Calculated properties

Compound & Space group & Theory & Volume [Å³ per atom] & experiment \\
\hline
LiMnCr₂O₆ & R3, rhombohedral & r²SCAN & 9 & - \\
AgAuCl₄ & P2₁/c, monoclinic & rev-vdW-DF2 & 24 & AgAuCl4 (C2/c): volume = 24.88 Å³/atom (diffraction) \\